Simulation summary

With rSCAN, we obtain for intermetallic Mn2AlZn (P4/mmm) (remark: doubtful) a ΔH_mix relative to MnAl (Pm-3m) and MnZn (Pm-3m) of 9.572 meV/atom.
Calculations on CaMgNi3O8 (calcium magnesium nickel oxide) (Cm) with DFT-HSE06 yield an average distance from Ca to its 6 nearest neighbors of 2.270 Å and an average distance from Mg to its 6 nearest neighbors of 2.182 Å.
Calculations on the (001) surface plane of intermetallic MgZrRh (Pnma) (thickness t = 16.3 Å) with DFT-r2SCAN yield a density of states within about 0.2 eV of the Fermi energy of 0.667 states/eV per atom.
With PET-MAD-S 1.6 (machine-learned potential), we obtain for AlB3PSb2As (Pm) (remark: doubtful: the cell and its end members may not have kept one structure) a ΔH_mix relative to AlB3PAs3 (Pm) and AlB3PSb3 (Pm) of -57.48 meV/atom.
With DFT-r2SCAN, we obtain for Sn substituting for As in Ti2As (Pnma) (1 in 8) a cell length a of 6.670 Å, a lattice parameter b of 3.555 Å, a unit-cell edge length c of 8.261 Å, a mean dopant–neighbour distance over the 9 closest atoms of 2.762 Å and a per-atom volume change ΔV/V_0 of 2.455 %.
With DFT-PBEsol, we obtain for the (100) surface plane of AlSiP3 (Pnma) (thickness t = 11.7 Å) (remark: doubtful: the cells may differ in a second way, such as a distortion that only some of them made, so their differences needn't come from the stated change) a surface energy σ of 0.93 J/m2.
Calculations on the (110) surface of CoNi4 (I4/m) (7.8 Å film) with MEAM (force field) yield a surface energy σ of 2.13 J/m2.
With DFT-PBEsol, we obtain for neutral antisite In on the Er sublattice in Heusler ErPd2In (simulation box of 32 atoms) (remark: doubtful) a density of states within about 0.4 eV of the Fermi energy of 1.479 states/eV per atom.
Calculations on neutral antisite Ni on the Ru sublattice in intermetallic RuPt2NiAl4 (I4/mmm) (32 atoms per supercell, pure elements as reference) with DFT-r2SCAN yield an E_f of 0.76 eV.
Calculations on substitutional Sb on the Zn site (4-fold site) in Zn3Ga2Si3N8 (Cmm2) (site fraction 1/6) with DFT-r2SCAN yield a cell length a of 6.199 Å, a lattice parameter b of 6.220 Å, a unit-cell edge length c of 9.230 Å, a mean dopant–neighbour distance over the 4 closest atoms of 2.373 Å and a per-atom volume change ΔV/V_0 of 3.743 %.
With DFT-r2SCAN, we obtain for the (010) surface of YScTe3 (P21/m) (8.4 Å film) a surface energy σ of 0.54 J/m2.
With DFT-HSE06, we obtain for InAlAsSb (R3m) a calculated largest E_g near the Fermi energy of 0.337 eV and a calculated HOMO-LUMO gap of 0.337 eV.
With DFT (LDA), we obtain for the (100) surface plane of intermetallic CaZrIr2Al (I-4m2) (thickness t = 8.4 Å) a density of states within about 0.2 eV of the Fermi energy of 0.513 states/eV per atom.
When bulk HfO2 (monoclinic, P21/c) is measured, the smallest direct gap is 5.61 eV (powder, 300 K, diffuse reflectance). With HSEsol+SOC, we obtain for the (010) surface of HfO2 (Pbcn) (11.4 Å film) a calculated smallest valence-to-conduction band gap at the same k-point of 5.654 eV.
With SG4, we obtain for Ni substituting for Al (5-fold site) in La2Ag2Al3 (C2/m) (1 in 12) a density of states within about 0.4 eV of the Fermi energy of 0.653 states/eV per atom.
Calculations on YScNb2O8 (I-4) with DFT-r2SCAN yield a volume of 11.7 Å³ per atom.
Calculations on neutral antisite Ti on the Hf sublattice in HfTiN2 (hafnium titanium nitride) (P63/mmc) (simulation box of 32 atoms) with DFT-HSE06 yield a density of states within about 0.4 eV of the Fermi energy of 0.096 states/eV per atom.
With r²SCAN+rVV10, we obtain for MgMnF4 (magnesium manganese fluoride) (C2/c) an electron effective mass m* of 0.52 m_e.
With PBEsol+DMFT, we obtain for a (110)-oriented film of intermetallic HfTa2Mn3 (thickness ≈ 9 Å, Re substituted for the outermost Mn) a calculated energy gap of 0.00 eV.
Calculations on BaCa3La2N4 (barium calcium lanthanum nitride) (Pm) with vdW-DF2 yield a density of states within about 0.4 eV of the Fermi energy of 0.254 states/eV per atom and a ΔH_mix relative to Ca2LaN2 (R-3m) and Ba2LaN2 (R-3m) of 9.734 meV/atom.
Calculations on the (11-20) surface plane of CrZrCN (R3m) (thickness t = 6.3 Å) with HSE12s (remark: not the ground state) yield a largest single-site spin moment (m_max) of 2.545 Bohr magnetons.
With HSE06+D3(BJ), we obtain for substitutional Sn on the vanadium site in 1T-vanadium disulfide (site fraction 1/9) a density of states within about 0.4 eV of the Fermi energy of 0.123 states/eV per atom, a DOS spin polarization near E_F of 80.81 % and a largest single-site spin moment (m_max) of 1.793 Bohr magnetons.
With HSEsol, we obtain for the (100) surface plane of GaAl4AsSb4 (Imm2) (thickness t = 8.6 Å) a conduction band minimum below the vacuum level of 4.01 eV.
With DFT-PBEsol, we obtain for Li3AlGa2O6 (lithium aluminum gallium oxide) (Cm) a calculated largest E_g near the Fermi energy of 1.168 eV and a calculated HOMO-LUMO gap of 1.168 eV.
With DFT-r2SCAN, we obtain for Pb substituting for Sn (site 1 of 3) in Ca2IrPd3Sn4 (P-4m2) (1 in 16) a density of states within about 0.4 eV of the Fermi energy of 0.441 states/eV per atom.
With r²SCAN+D3(BJ), we obtain for substitutional Br on the Cl site in RhTe6Cl3 (R-3c) (site fraction 1/12) a cell length a of 14.44 Å, a unit-cell edge length c of 9.713 Å, a mean dopant–neighbour distance over the 2 closest atoms of 2.921 Å and a per-atom volume change ΔV/V_0 of 0.537 %.
Calculations on the (001) surface plane of intermetallic RuIr (Pmma) (thickness t = 14.1 Å) with DFT-PBEsol yield an electron work function of 5.45 eV.
With PET-OMAD-S (machine-learned potential), we obtain for the (001) surface plane of intermetallic NbGa (I41/amd) (thickness t = 14.8 Å) a surface energy σ of 2.10 J/m2.
With optB88-vdW, we obtain for substitutional Mo on the Au site in intermetallic Nb3Au2 (I4/mmm) (site fraction 1/10) a density of states within about 0.4 eV of the Fermi energy of 0.759 states/eV per atom.
With MS0, we obtain for a neutral vacant Mg site in CaMg2MnSe4 (calcium magnesium manganese selenide) (Fmmm) (simulation box of 32 atoms) a calculated largest E_g near the Fermi energy of 1.061 eV and a calculated HOMO-LUMO gap of 0.376 eV.
With r²SCAN+SOC, we obtain for PdNiGe (palladium nickel germanide) (P4/nmm) a density of states within about 0.4 eV of the Fermi energy of 0.212 states/eV per atom.
Calculations on a neutral P vacancy in Li6PO5Br (F-43m) (52-atom cell) with DFT-HSE06 yield a calculated largest E_g near the Fermi energy of 3.458 eV, a calculated HOMO-LUMO gap of 1.200 eV, a net magnetic moment of the simulation cell (spin only) of 5 Bohr magnetons and a largest single-site spin moment (m_max) of 1.050 Bohr magnetons.